First-principles data

Compound, Symmetry, Case, Functional, Remark, Heat of formation [eV atom⁻¹], measured
stolzite (lead tungstate), -, geometry: r2SCAN, RPA, -, -2.00, formation enthalpy = -1.938 eV/atom (stolzite)
calcite-type VBO3, R-3c, -, optB86b-vdW, -, -2.47, -
B2 AuY, "Pm-3m, No. 221", -, rev-vdW-DF2, -, -0.91, -
TlAsSe2, "P21/c, No. 14", -, vdW-DF2, -, -0.28, -
rock-salt calcium selenide, -, -, PBE+D3, -, -2.10, formation enthalpy = -88 kcal/mol (298 K)
Hg3Se2Br2, "C2/m, No. 12", -, DFT (PBEsol), -, -0.35, -
alpha-manganese arsenide, "P63/mmc, No. 194", -, OFR2, -, -0.32, "formation enthalpy = -59 kJ/mol (single crystal, 298.15 K)"
PtPr, "Pnma, No. 62", -, optB88-vdW, -, -1.21, "PtPr (Cmcm): formation enthalpy = -206.9 kJ/mol (298 K, high temperature calorimetry)"
K2Si2O5, Cc, -, "BEEF-vdW, with its ensemble's spread", -, -2.54, "formation enthalpy = -2508.7 kJ/mol, or -2.889 eV/atom (monoclinic, 298 K)"
ZnNa2Ge2Se6, "I4/mcm, No. 140", -, revPBE+D3, -, -0.61, -
B2 ZrRu, Pm-3m, -, revPBE+D3, -, -0.68, "formation enthalpy = -150 kJ/mol, or -0.79 eV/atom (calorimetry)"
BaCu2GeS4, P3121, -, r2SCAN meta-GGA, -, -0.97, -
thiospinel Rh2CuS4, -, -, vdW-DF2, -, -0.50, -
RuB2-type osmium diboride, -, -, BLYP, -, -0.14, -
spinel cadmium indate, -, -, HSE06 hybrid DFT, -, -1.50, -
calcite-type gallium borate, "R-3c, No. 167", -, r²SCAN+D4, -, -2.39, -
indium(III) telluride (In2Te3), "Imm2, No. 44", -, "PET-OMat (a learned potential that was trained on PBE), at its own relaxed structure and not DFT's", -, -0.32, In2Te3 (F-43m): formation enthalpy = -0.408 eV/atom (298 K)
L10 iron platinum, "P4/mmm, No. 123", -, "r²SCAN+rVV10, corrected for spin-orbit coupling", -, -0.32, formation enthalpy = -45.9 kJ/mol (give or take 0.02)
W10O29, P2/m, -, r²SCAN+rVV10, -, -2.32, formation enthalpy = -16200 kJ/mol for W20O58 (monoclinic)
ZrSeS, "P3m1, No. 156", -, BLYP, it relaxed far from the starting structure, -1.54, -
Heusler AlVMn2, -, -, DFT (PBE), -, -0.30, -
CdTl4I6, "P4/mnc, No. 128", -, HSE06 hybrid DFT, -, -0.74, -
Bi2SrO6, "P-31m, No. 162", -, vdW-DF3-opt2, -, -1.50, -
C15 Rh2Y, -, -, BLYP, -, -0.81, "formation enthalpy = -196.2 kJ/mol (powder, direct synthesis calorimetry at 1473 K)"
PdMn, "Pm-3m, No. 221", -, RPBE, -, -0.38, -
EuOs4Sb12, Im-3, -, HSE06 hybrid DFT, -, -0.25, -
hexagonal Mn5Si3, P63/mcm, -, DFT (PBEsol), -, -0.37, "formation enthalpy = -48 kcal/mol (D88, 298 K)"
spinel CdCr2Se4, Fd-3m, -, PBE0, -, -0.87, -
marcasite-type ruthenium diphosphide, "Pnnm, No. 58", -, HSE06 hybrid DFT, -, -0.82, -
α-tungsten hexachloride, -, -, HSE06 hybrid DFT, -, -0.87, formation enthalpy = -602.5 kJ/mol (298 K)
B1 lithium bromide, -, -, "MACE-MPA-0 (a learned potential that was trained on PBE), at its own relaxed structure and not DFT's", -, -1.54, "formation enthalpy = -83.7 kcal/mol (single crystal, 298 K)"
CsCl-type cesium bromide, -, -, PBE0, -, -1.92, "formation enthalpy = -94.3 kcal/mol (CsCl type, 298 K)"